PET-OMat-S (machine-learned potential) predicts that TaWNb<sub>2</sub>Si<sub>4</sub>Sb<sub>4</sub> [I4mm, No. 107] has an average volume per atom of 18.3 Å³/atom. MACE-MPA-0 (machine-learned potential) gives Mn<sub>4</sub>HgGaC<sub>2</sub> [P-6m2, No. 187] a polycrystalline shear modulus in the Voigt-Reuss-Hill approximation of 71.17 GPa, a VRH-averaged elastic modulus E of 178.6 GPa, an elastic constant C<sub>11</sub> of 248.0 GPa, an elastic constant C<sub>12</sub> of 80.71 GPa, an elastic constant C<sub>13</sub> of 63.77 GPa and an elastic constant C<sub>33</sub> of 191.8 GPa. rSCAN gives CrB-type niobium monoboride a density of electronic states g(E) within roughly 0.2 eV on either side of the Fermi level of 0.230 states/eV per atom and a mean magnitude of the group velocity on the Fermi surface of 6.118 10⁵ m/s. N12-SX gives C<sub>13</sub>H<sub>6</sub>Cl<sub>2</sub>N<sub>3</sub>O<sub>2</sub> [P2<sub>1</sub>/c, No. 14] a calculated band gap of 1.14 eV. In experiments on unstrained MnCo2Ge (Fm-3m), the ordered moment is 3.25 μB (for Mn, XMCD). PBEsol+SOC predicts that MnCo2Ge [Fm-3m] (+2% biaxial strain in the (111) plane) has a density of electronic states g(E) within roughly 0.2 eV on either side of the Fermi level of 0.320 states/eV per atom, a largest local magnetic moment (spin contribution) of 3.026 μ_B and a magnitude of the largest atomic orbital magnetic moment of 0.029 μ_B. HSE03 gives TiMnIrRu [F-43m] a calculated band gap of 0.00 eV. In the lab, unstrained Ag3In (Pm-3m) shows a volume of 17.79 Å³/atom (diffraction). r2SCAN meta-GGA gives Ag<sub>3</sub>In [I4/mmm, No. 139] ([001] axis strained uniaxially by -1.6%) an average volume per atom of 18.3 Å³/atom. r2SCAN meta-GGA predicts that Sn<sub>5</sub>Pb<sub>3</sub>Si<sub>2</sub> [Imm2, No. 44] has a longest Si–X distance (X = first-shell neighbor) of 2.729 Å. DFT (PBEsol) predicts that SnCu3O4 [Fmm2] has a density of electronic states g(E) within roughly 0.4 eV on either side of the Fermi level of 0.783 states/eV per atom, an electron spin polarization in an energy window around E<sub>F</sub> of -23.05 % and a largest local magnetic moment (spin contribution) of 0.194 μ_B. OFR2 predicts that CsHgZn<sub>3</sub>As<sub>3</sub> [Pmm2, No. 25] has an average volume per atom of 23.9 Å³/atom. PET-OMat-S (machine-learned potential) gives Ag<sub>2</sub>Ni [P-3m1, No. 164] an elastic constant C<sub>44</sub> of 30.24 GPa, a polycrystalline Poisson's ratio ν (Hill average) of 0.354, a v<sub>L</sub> (polycrystal) of 4.043 km s⁻¹, a transverse acoustic velocity v<sub>T</sub> in polycrystalline form of 1.923 km s⁻¹ and a Debye temperature from elastic wave velocities of 259.0 K. r2SCAN meta-GGA gives MoMnIr<sub>6</sub> [P-6m2, No. 187] (remark: not the ground state) a crystal density of 19.09 g/cm³, a nearest-neighbor distance averaged over all atoms of 2.695 Å, a lattice parameter along the a axis of 5.476 Å, a length of lattice vector c of 4.370 Å and a ⟨d<sub>NN</sub>⟩ (Ir site, 12-fold coordination) of 2.717 Å. r2SCAN meta-GGA predicts that calcium orthovanadate (Ca<sub>3</sub>V<sub>2</sub>O<sub>8</sub>) [C2/m, No. 12] ([010] axis strained uniaxially by -2.25%) has an electron effective mass m* of 2.07 m₀. r²SCANh gives PtC<sub>2</sub>O<sub>4</sub> [P2<sub>1</sub>/c, No. 14] an absorption edge at α = 10 μm⁻¹ of 2.644 eV, a reflectance at 589 nm of 14.54 %, a n at 589 nm of 2.233, a k at 589 nm of 0.000, a n at 193 nm of 1.970 and a k at 193 nm of 0.368. revTPSS gives MgCoIrSn [F-43m, No. 216] (+1.5% (110) biaxial strain) a calculated band gap of 0.00 eV. PET-OMat-S (machine-learned potential) gives tetragonal CrNi2AuN [P4/mmm] (remark: not the ground state) a polycrystalline shear modulus in the Voigt-Reuss-Hill approximation of 74.24 GPa, a VRH-averaged elastic modulus E of 194.4 GPa, an elastic constant C<sub>11</sub> of 268.1 GPa, an elastic constant C<sub>12</sub> of 135.7 GPa, an elastic constant C<sub>13</sub> of 95.35 GPa and an elastic constant C<sub>33</sub> of 340.3 GPa.